Simulation summary

DFT-PBEsol run on Co₂Fe₄Mn [Fmm2, no. 42], +1.6% biaxial strain in the (001) plane finished: net spin moment = 2.03 μ_B/atom
vdW-DF2 run on ordered PtSe₁.₅Te₀.₅, 2D sheet (remark: doubtful) finished: ionization energy = 5.25 eV
GFN1-xTB (tight binding) run on silicon carbide [P6₃/mmc, no. 194] finished: energy relative to the P3m1 phase = 850.1 meV per atom
DFT-r2SCAN run on manganese silicon nitride [Pna2₁, no. 33], +0.5% biaxial strain in the (010) plane finished: V/N = 10.8 Å^3/atom; vs lab value: unstrained MnSiN2 (Pna21): volume = 10.89 Å³/atom (diffraction)
HSE06@PBE run on ordered Ga₀.₅Al₀.₅As [P3m1, no. 156], +0.75% biaxial strain in the (0001) plane finished: calculated smallest valence-to-conduction band gap at the same k-point = 1.444 eV
LDA (VWN) run on 3R-molybdenum disulfide finished: calculated band gap = 0.68 eV
GW (G0W0@PBE) run on hafnium carbide [P6₃mc, no. 186] finished: calculated band gap = 1.08 eV
DFT-PBEsol run on LiBSeTe [Pmm2, no. 25] finished: theoretical density = 4.628 g/cm^3, average distance from each atom to its closest neighbor = 2.252 angstrom, unit cell dimension a = 3.529 angstrom, lattice constant b = 3.681 angstrom, c-axis length = 6.195 angstrom, avg. NN distance at the Se site (2 neighbors) = 2.135 angstrom
DFT-PBE run on Al4ZrC4 [P-3m1], at 8 GPa finished: V/N = 11.4 Å^3/atom
DFT (LDA) run on alpha-tin finished: incompressibility = 46 GPa; vs lab value: bulk modulus = 42.6 GPa (α (diamond cubic))
DFT-PBE run on LuAP [R3m, no. 160] finished: calculated smallest valence-to-conduction band gap at the same k-point = 3.642 eV
DFT-PBE run on Co₄Sr₃Si₄ [I-43m, no. 217] finished: unit cell dimension a = 7.338 angstrom
DFT-PBEsol run on MoZrN₂ [P-6m2, no. 187] finished: lowest zone-center optical phonon frequency (negative if imaginary) = 142.8 cm-1
SevenNet-0 (machine-learned potential) run on RuTiO₄ [P-42₁m, no. 113], +0.5% uniaxial strain along [001] finished: V/N = 10.9 Å^3/atom
GW (G0W0@LDA) run on CuAu-ordered GaInP2 [P-4m2], at 1.5 GPa finished: calculated smallest valence-to-conduction band gap at the same k-point = 1.644 eV; vs lab value: GaInP2 (alloy, F-43m) at ambient pressure: band gap = 1.9 eV (295 K)
HSE06@PBE run on h-tungsten trioxide [P6/mmm, no. 191], -1.6% uniaxial strain along [0001] finished: calculated band gap = 2.25 eV; vs lab value: WO3 (hexagonal, P6/mmm): optical gap = 3.17 eV (nanostructure, hydrothermal nanosheet film grown with 20% ethanol, UV-Vis Tauc plot)
revPBE run on Al₂GaYN₄ [P3m1, no. 156] finished: reciprocal of the direction-averaged inverse hole effective mass = 0.868 m_e
PW91 run on RuCo₃GeSi₃ [R3, no. 146] (remark: doubtful: it includes the strain energy of another functional's geometry) finished: ΔEf = -0.42 eV per atom
DFT-PBE run on CuAgLiSe₂ [C2/m, no. 12] finished: V/N = 23.3 Å^3/atom
MS2 run on Ge₂Si₃C₃Sn₂ [P3m1, no. 156] finished: D(E) averaged from about 0.2 eV below to about 0.2 eV above EF = 0.160 states/eV per atom
DFT-r2SCAN run on V₃B₂ [P4/mbm, no. 127] finished: unit cell dimension a = 5.706 angstrom, c-axis length = 3.011 angstrom, theoretical density = 5.911 g/cm^3, average distance from each atom to its closest neighbor = 2.083 angstrom, shortest B–neighbor distance in the first coordination shell = 1.787 angstrom, maximum distance from B to its first-shell neighbors = 1.787 angstrom; vs lab value: a = 5.745, c = 3.032 Å (D5a, tetragonal), density = 5.787 g/cm³ (X-ray density)
MACE-MPA-0 (machine-learned potential) run on Nb₂Ta₂C₃Si [R3m, no. 160] finished: incompressibility = 237 GPa
PET-OMAD-S (machine-learned potential) run on ordered ZnS₀.₂₅Se₀.₅Te₀.₂₅ [Amm2, no. 38] finished: incompressibility = 60 GPa
DFT (LDA) run on PdHg₃Mn₄ [Im-3m, no. 229] finished: highest spin moment of any atom = 3.330 μB
r²SCAN+rVV10 run on GaAl2BN4 [Cm] finished: conduction-band effective mass = 0.38 m_e
TPSS run on 4H diamond (carbon) [P6₃/mmc, no. 194] finished: V/N = 5.7 Å^3/atom; vs lab value: C (Fd-3m): volume = 5.67 Å³/atom (diffraction)
DFT-PBEsol run on CuLi₂Cl₃ [P-3m1, no. 164], at 3 GPa finished: volumetric change = -5.727 %
DFT-r2SCAN run on CuInS [Cmme, no. 67] finished: D(E) averaged from about 0.4 eV below to about 0.4 eV above EF = 0.198 states/eV per atom
MACE-MPA-0+D3(BJ) (machine-learned potential) run on ordered Hf₀.₇₅Ti₀.₂₅O₂ [C222, no. 21], -1% biaxial strain in the (001) plane finished: V/N = 13.3 Å^3/atom
DFT-PBE run on L10 PdCo, no spin finished: D(E) averaged from about 0.4 eV below to about 0.4 eV above EF = 2.438 states/eV per atom, energy relative to the ferromagnetically initialized state = 435.0 meV per Co atom
DFT-PBE run on PbSn₂SeTe₂ [P2₁/m, no. 11] finished: avg. NN distance at the Pb site (6 neighbors) = 3.199 angstrom
DFT-PBEsol run on calcite-type iron borate [R-3c, no. 167] (remark: not the ground state) finished: calculated band gap = 0.00 eV